Computed values

compound & symmetry & system & method & remark & result & expt. \\
\hline
AlInP$_2$(110) & I$\bar{4}$2d & 8.0 Å film & HSE06 hybrid DFT & - & calculated bandgap 2.20 eV & Al0.5In0.5P (alloy, F-43m): smallest direct gap = 2.69 eV (film, 5 K) \\
NiCo$_2$Ir & P$\bar{6}$m2 & - & HSE03 & - & density of states within about 0.2 eV of the Fermi energy 0.340 states/eV per atom; DOS spin polarization near E$_F$ -28.22 %; maximum site-projected spin moment 2.189 μ_B & - \\
scheelite yttrium niobate(001) & - & 13.6 Å film & MACE-MPA-0 (machine-learned potential) & - & surface formation energy 0.73 J m-2 & - \\
Ni$_4$Ru$_8$VTi$_3$ & I4/mmm & - & optB86b-vdW & doubtful: it includes the strain energy of another functional's geometry & formation enthalpy -0.27 eV/atom & - \\
PdCoLa$_2$C & P4/mmm & silver substituting for palladium (Ag$_\text{Pd}$), 1 in 6 & r²SCAN+rVV10 & - & density of states within about 0.4 eV of the Fermi energy 0.510 states/eV per atom & - \\
Ti3WMo2B4 & Amm2 & - & r2SCAN meta-GGA & - & density of states within about 0.4 eV of the Fermi energy 0.348 states/eV per atom & - \\
Ru3Co3Ge2Si4 & Amm2 & neutral Co-on-Si antisite (next to 4 Co, 2 Ge, 4 Ru and 4 Si), 36-atom cell & HISS & - & density of states within about 0.4 eV of the Fermi energy 0.213 states/eV per atom; DOS spin polarization near E$_F$ 36.36 %; net spin magnetisation per cell 12.29 μ_B; maximum site-projected spin moment 2.241 μ_B & - \\
BaP$_3$ & C2/m & - & r2SCAN meta-GGA & - & calculated max. energy gap near E$_F$ 0.819 eV; calculated HOMO-LUMO gap 0.819 eV & - \\
NbTa$_7$C$_8$ & P2/m & - & AM05 & - & density of states within about 0.4 eV of the Fermi energy 0.313 states/eV per atom & - \\
TaMoS2Se2 & P2/m & sheet, 2 layers & HSEsol & - & calculated bandgap 0.00 eV & - \\
AgRhSnS4 & Imma & neutral Rh vacancy, 28-atom cell, from the pure elements & HSE06 hybrid DFT & doubtful: it includes the strain energy of another functional's geometry & formation enthalpy 6.25 eV & - \\
BiSb$_2$GaSe$_6$ & Cm & 2D sheet, 1 layer & r²SCAN+rVV10 & doubtful & E$_{vac}$ − E$_{CBM}$ 5.04 eV & - \\
ZnV$_7$ & R$\bar{3}$m & neutral vacancy on the vanadium sublattice (v$_\text{V}$) (next to 7 V and 1 Zn), 32-atom cell, Zn-rich & r²SCAN+D3(BJ)-ATM & - & formation enthalpy 2.53 eV & - \\
Nb2Zr2B3 & C2/m & - & optB86b-vdW & doubtful: it includes the strain energy of another functional's geometry & formation enthalpy -0.49 eV/atom & - \\
rocksalt tantalum carbide & Fm$\bar{3}$m & rhodium substituting for tantalum (Rh$_\text{Ta}$), 1 in 16 & DFT (PBEsol) & - & density of states within about 0.4 eV of the Fermi energy 0.364 states/eV per atom & - \\
In$_6$N$_2$P$_3$As & P3m1 & germanium substituting for phosphorus (Ge$_\text{P}$) (site 1 of 3), 1 in 9 & r2SCAN meta-GGA & - & energy of substitution 1.62 eV & - \\